Calculated properties

Experimentally, Sb2S1.5Se1.5 (alloy, Pnma) has a band gap of 1.33 eV (nanostructure, optical absorption). According to HSE06@PBE, a 2D slab of ordered Sb2S1.5Se1.5 [Pmc21, no. 26] (1-layer) has a theoretical smallest direct gap of 1.743 eV. At the PBE0@PBE level, Y3AlO6 (yttrium aluminum oxide) [Cm, no. 8] shows a theoretical smallest direct gap of 6.373 eV. At the PBE level, ordered Cd0.2Zn0.8S0.6Te0.4 [R3m, no. 160] shows a theoretical smallest direct gap of 0.331 eV. In the lab, bulk AlAs (zincblende, F-43m) shows a smallest direct gap of 2.95 eV (300 K). At the PBEsol level, zinc-blende aluminium arsenide(110) surface [F-43m, no. 216] (slab thickness = 10.0 Å) shows a theoretical smallest direct gap of 1.227 eV. As measured, bulk Sb2Se3 (Pnma) has a smallest direct gap of 1.22 eV. According to HSE06, a 2D slab of rhombohedral diantimony triselenide (3L) has a theoretical smallest direct gap of 0.382 eV. In the lab, GaTe (P63/mmc) shows a smallest direct gap of 1.45 eV (film, optical transmission). According to HSE06@PBE, gallium monotelluride [R3m, no. 160] has a theoretical smallest direct gap of 1.264 eV. Measurements on GaAlO3 (alloy, R-3c) find a band gap of 6.45 eV (film, XPS energy-loss onset). At the HSE06@PBE level, the (11-20) surface of GaAlO3 [R3c] (4.9 Å film) shows a theoretical smallest direct gap of 3.519 eV. At the rev-vdW-DF2 level, a 2D slab of W2MoS6 (tungsten molybdenum sulfide) [Cm, no. 8] (3L) shows a theoretical smallest direct gap of 1.523 eV. Experimentally, bulk CuGaO2 (Pna21) has a band gap of 1.47 eV (powder, diffuse reflectance absorption edge). According to HSE06, 2H delafossite copper(I) gallium oxide(11-20) surface (slab thickness = 7.6 Å) has a theoretical smallest direct gap of 2.017 eV. According to GLLB-SC, ZnGeBr6 [R3, no. 146] has a theoretical smallest direct gap of 2.631 eV. At the vdW-DF-C09 level, the (010) surface plane of In2GaAs3 (indium gallium arsenide) [Cc, no. 9] (slab thickness = 19.0 Å) shows a theoretical smallest direct gap of 0.522 eV. According to revPBE, a slab cut parallel to the (110) plane of zinc monoselenide (ca. 10 Å thick, outermost selenium exchanged for sulfur) has a theoretical smallest direct gap of 1.734 eV.